DFT results

- cubic antiperovskite Sr$_{3}$PbO: optB88-vdW G$_{H}$ 37.20 GPa, isotropic Young's modulus in the Voigt–Reuss–Hill (VRH) scheme 87.99 GPa, elastic tensor component C$_{11}$ 91.93 GPa, elastic tensor component C$_{12}$ 23.32 GPa, elastic tensor component C$_{44}$ 39.27 GPa, VRH Poisson's ratio 0.182
- TiO2-II [Pbcn]: MACE-MPA-0 (machine-learned potential) volume per atom 10.6 Å³/atom; vs lab value: TiO2 (P42/mnm): volume = 10.41 Å³/atom (diffraction)